First-principles data

ordered Mg0.25Zn0.5Hg0.25Se (space group Pmm2, orthorhombic), (001) in-plane biaxial strain of +1%; HSE06@PBE; calculated electronic band gap: 1.52 eV
ordered GeS0.5Te0.5 (space group R3m, rhombohedral); HSE06@PBE; calculated electronic band gap: 0.51 eV
hafnium dioxide (space group Pca21, orthorhombic), uniaxially strained by -1.6% along [010]; HSE06@PBE; calculated electronic band gap: 6.34 eV; vs experimental value: unstrained HfO2 (phase not stated): band gap 5.8 eV (approximate value)
half-Heusler MgLiP, uniaxially strained by +0.5% along [110]; HSE06@PBE; calculated electronic band gap: 2.19 eV; vs experimental value: unstrained MgLiP (cubic MgAgAs type (C1b, half-Heusler), F-43m): band gap 2.3 eV (powder, 300 K, UV-Vis diffuse reflectance)